When Ca substituting for Li in LiSr2CoN2 [P42/mnm] (1 in 4) is calculated with HSEsol (remark: doubtful: the moment doesn't fit the electron count, so bands are partly filled on this k-mesh), the calculated largest energy gap near the Fermi level is 1.680 eV, the calculated electronic gap between occupied and empty levels is 0.000 eV, the total spin magnetic moment of the cell is 8.25 μ_B and the maximum spin magnetic moment on a single atom is 1.846 μ_B.

When a neutral F interstitial in Zn6SSe4Te [P3m1] (36-atom cell) is calculated with PBE+D3(BJ) (remark: doubtful: the moment doesn't fit the electron count, so bands are partly filled on this k-mesh), the calculated largest energy gap near the Fermi level is 0.778 eV and the calculated electronic gap between occupied and empty levels is 0.000 eV.

We ran PBE0@PBE on hafnium dioxide [P4₂/nmc, No. 137] and found that its calculated largest energy gap near the Fermi level is 7.206 eV and its calculated electronic gap between occupied and empty levels is 7.206 eV. As measured, HfO2 (monoclinic, P21/c) has a band gap of 6.0 eV (approximate).

We ran HSE06 on Cd₃Se₂Te [P3m1, No. 156] and found that its calculated largest energy gap near the Fermi level is 0.930 eV and its calculated electronic gap between occupied and empty levels is 0.930 eV.

When SnSi₆C₇ [R3m, No. 160] is calculated with PBE, the calculated largest energy gap near the Fermi level is 0.711 eV and the calculated electronic gap between occupied and empty levels is 0.711 eV.

When the neutral C vacancy (next to 1 Ga and 3 V) in gallium vanadium carbide GaVC₂ [R3m, No. 160] (supercell of 28 atoms) is calculated with PBE, the calculated largest energy gap near the Fermi level is 0.317 eV and the calculated electronic gap between occupied and empty levels is 0.023 eV.

We ran LDA on a neutral S interstitial in 2H-MoS2 [P63/mmc] (24-atom cell) (remark: doubtful: the cells may differ in a second way, such as a distortion that only some of them made, so their differences needn't come from the stated change) and found that its calculated largest energy gap near the Fermi level is 0.450 eV and its calculated electronic gap between occupied and empty levels is 0.450 eV.

We ran LDA on Al-site Cd (next to 4 P) in ordered AlP₀.₇₅As₀.₂₅ [Amm2, No. 38] (biaxial ε_∥ = -1.2% on (001), doping level 1/16) and found that its calculated largest energy gap near the Fermi level is 1.065 eV and its calculated electronic gap between occupied and empty levels is 0.000 eV.

We ran HSE06@PBE on layered rock salt sodium indate (at a (0001) biaxial strain of +2.4%, indices referred to the ordered structure's axes) and found that its calculated largest energy gap near the Fermi level is 3.079 eV and its calculated electronic gap between occupied and empty levels is 3.079 eV. Experimentally, unstrained NaInO2 (rhombohedral delafossite, R-3m) has a band gap of 3.9 eV (powder, diffuse reflectance spectroscopy).

When N-site C in wurtzite aluminium nitride (doped with 5.56% carbon) is calculated with HSE06@PBE, the calculated largest energy gap near the Fermi level is 3.511 eV, the total spin magnetic moment of the cell is 1 μ_B and the maximum spin magnetic moment on a single atom is 0.177 μ_B. In experiments on undoped AlN (2H, P63mc), the band gap is 6.2 eV (300 K).

When F-site Cl in β-lead difluoride (1 in every 16 substituted) is calculated with PBE, the calculated largest energy gap near the Fermi level is 4.044 eV and the calculated electronic gap between occupied and empty levels is 4.044 eV. Measurements on undoped PbF2 (cubic, Fm-3m) find a band gap of 5.0 eV.

We ran HSE06 on a neutral Rb vacancy in Rb2KTaO8 [I-42m] (24-atom cell) and found that its calculated largest energy gap near the Fermi level is 4.680 eV, its calculated electronic gap between occupied and empty levels is 0.000 eV, its total spin magnetic moment of the cell is 1 μ_B and its maximum spin magnetic moment on a single atom is 0.127 μ_B.

We ran PBE on the neutral Si vacancy (site 1 of 2) in SnHfSi₂O₈ [I4̄m2, No. 119] (supercell of 36 atoms) and found that its calculated largest energy gap near the Fermi level is 1.870 eV and its calculated electronic gap between occupied and empty levels is 0.000 eV.

When the neutral Te vacancy in ordered WSe₁.₅Te₀.₅ [P3̄m1, No. 164] (supercell of 36 atoms) is calculated with HSE06@PBE, the calculated largest energy gap near the Fermi level is 1.147 eV and the calculated electronic gap between occupied and empty levels is 1.147 eV.

We ran B3LYP on PbGeC₂ [P3m1, No. 156] and found that its calculated largest energy gap near the Fermi level is 1.377 eV and its calculated electronic gap between occupied and empty levels is 1.377 eV.

When a neutral La vacancy in LaYO3 [P2/m] (30-atom cell) is calculated with PBE0, the calculated largest energy gap near the Fermi level is 3.274 eV, the calculated electronic gap between occupied and empty levels is 2.678 eV, the total spin magnetic moment of the cell is 1 μ_B and the maximum spin magnetic moment on a single atom is 0.427 μ_B.

We ran HSE06@PBE on neutral Al on the In site in indium gallium aluminum nitride InGaAl₂N₄ [Pm, No. 6] (supercell of 32 atoms) and found that its calculated largest energy gap near the Fermi level is 3.374 eV and its calculated electronic gap between occupied and empty levels is 3.374 eV.

When the magnesium cadmium zinc oxide MgCdZnO₃ [Cm, No. 8] is calculated with HSE06@PBE, the calculated largest energy gap near the Fermi level is 2.328 eV and the calculated electronic gap between occupied and empty levels is 2.328 eV.

When the neutral O vacancy (next to 1 Hf and 1 Zr) in ordered Hf₀.₂₅Zr₀.₇₅O₂ [I4̄2m, No. 121] (supercell of 24 atoms) is calculated with HSE06@PBE, the calculated largest energy gap near the Fermi level is 3.380 eV and the calculated electronic gap between occupied and empty levels is 1.800 eV.

We ran HSE06@PBE on FeSi-type ruthenium monosilicide (remark: doubtful: the k-points may have missed a band edge, or a crossing of bands) and found that its calculated largest energy gap near the Fermi level is 0.813 eV and its calculated electronic gap between occupied and empty levels is 0.813 eV. Experimentally, RuSi (P213) has a band gap of 0.26 eV (electrical transport).

We ran PBE on Ge3Si13 [Cm] and found that its calculated largest energy gap near the Fermi level is 0.528 eV and its calculated electronic gap between occupied and empty levels is 0.528 eV.

When N-site S (site 4 of 8) in GeSi₂N₄ [Pm, No. 6] (doped with 12.5% sulfur) is calculated with PBEsol, the calculated largest energy gap near the Fermi level is 2.528 eV and the calculated electronic gap between occupied and empty levels is 0.000 eV.

We ran optB88-vdW on Mg substituting for Ga (site 2 of 2) in ScGa2AlO6 [R3] (1 in 8) and found that its calculated largest energy gap near the Fermi level is 3.688 eV and its calculated electronic gap between occupied and empty levels is 0.000 eV.

We ran PW91 on Ga-site Mg in GaBP₂ [P3m1, No. 156] (1 in every 9 substituted) and found that its calculated largest energy gap near the Fermi level is 0.260 eV and its calculated electronic gap between occupied and empty levels is 0.000 eV.

We ran LDA on SnHf₂SiO₈ [I4̄m2, No. 119] and found that its calculated largest energy gap near the Fermi level is 3.578 eV and its calculated electronic gap between occupied and empty levels is 3.578 eV.

We ran GFN1-xTB (tight binding) on Si-site Al (site 4 of 5) in SnSi₅C₆ [P3m1, No. 156] (1 in every 15 substituted) and found that its calculated largest energy gap near the Fermi level is 1.723 eV and its calculated electronic gap between occupied and empty levels is 0.000 eV.

We ran PBEsol on S-site Br in ordered CdTe₀.₂₅S₀.₇₅ [P4̄3m, No. 215] (1 in every 12 substituted) and found that its calculated largest energy gap near the Fermi level is 0.590 eV and its calculated electronic gap between occupied and empty levels is 0.000 eV.

When the neutral P vacancy in ordered In₀.₅Al₀.₅P [P4̄m2, No. 115] (supercell of 32 atoms) is calculated with PBE (remark: doubtful: the moment doesn't fit the electron count, so bands are partly filled on this k-mesh), the calculated largest energy gap near the Fermi level is 1.057 eV and the calculated electronic gap between occupied and empty levels is 0.000 eV. Experimentally, In0.5Al0.5P (zincblende random alloy, F-43m) has a smallest direct gap of 2.6 eV (film, low-temperature optical absorption).

When the neutral Te vacancy (site 1 of 5) in ordered Sb₂Te₂.₅Se₀.₅ [P1, No. 1] (supercell of 30 atoms) is calculated with r²SCAN0, the calculated largest energy gap near the Fermi level is 1.109 eV and the calculated electronic gap between occupied and empty levels is 1.109 eV.

We ran PBE on the neutral Te vacancy in alpha-tellurium(IV) oxide (supercell of 24 atoms) and found that its calculated largest energy gap near the Fermi level is 0.953 eV and its calculated electronic gap between occupied and empty levels is 0.953 eV. Experiment gives undoped TeO2 (P41212) an optical gap of 3.5 eV.

When triclinic CaGe₂O₅ is calculated with r2SCAN, the calculated largest energy gap near the Fermi level is 3.471 eV and the calculated electronic gap between occupied and empty levels is 3.471 eV.

We ran PBEsol on a nanosheet of Sb₂Se₂Te (-1.6% in-plane biaxial strain) and found that its calculated largest energy gap near the Fermi level is 0.815 eV and its calculated electronic gap between occupied and empty levels is 0.815 eV.